* ordered W0.5Mo0.5 in Cmmm, +1% uniaxial deformation along [001]: EAM (force field) (remark: without LO-TO splitting) top zone-centre optical mode 261 cm^-1
* trigonal tellurium, -1.5% uniaxial deformation along [1-100]: DFT (LDA) (remark: without LO-TO splitting) top zone-centre optical mode 124 cm^-1 [experiment: unstrained Te (hexagonal (trigonal) tellurium, P3121): highest zone-centre phonon 141.1 cm⁻¹ (Raman)]
* GaAl2As3 in Imm2: DFT-r2SCAN (remark: without LO-TO splitting) top zone-centre optical mode 361 cm^-1
* rock-salt scandium monobismuthide: PET-OMAD-S (machine-learned potential) (remark: without LO-TO splitting) top zone-centre optical mode 194 cm^-1
* ordered ZnS0.5Te0.5 in R3m: vdW-DF-cx (remark: without LO-TO splitting) top zone-centre optical mode 294 cm^-1
* NbW in Cmmm, +0.75% uniaxial deformation along [010]: DFT-PBE (remark: without LO-TO splitting) top zone-centre optical mode 225 cm^-1
* Y5Al3O12 in P-1: MACE-MPA-0 (machine-learned potential) (remark: without LO-TO splitting) top zone-centre optical mode 692 cm^-1
* ordered Si2.5Ge0.5C2 in Cm: PET-OMat-S (machine-learned potential) (remark: without LO-TO splitting) top zone-centre optical mode 886 cm^-1
* 2H-tungsten(IV) selenide in P63/mmc, (0001) plane strained biaxially by +1%: rev-vdW-DF2 (remark: without LO-TO splitting) top zone-centre optical mode 297 cm^-1 [experiment: unstrained WSe2 (P63/mmc): highest zone-centre phonon 310 cm⁻¹ (resonant Raman scattering)]
* anatase (titania): PET-MAD-S 1.6 (machine-learned potential) (remark: without LO-TO splitting) top zone-centre optical mode 604 cm^-1 [experiment: highest zone-centre phonon 639 cm⁻¹ (anatase, powder, Raman)]
* Ba2ZrS4 in I4/mmm, (001) plane strained biaxially by -1%: DFT (LDA) (remark: without LO-TO splitting) top zone-centre optical mode 414 cm^-1
* CSi3O8 in P3: SevenNet-l3i5 (machine-learned potential) (remark: without LO-TO splitting) top zone-centre optical mode 1251 cm^-1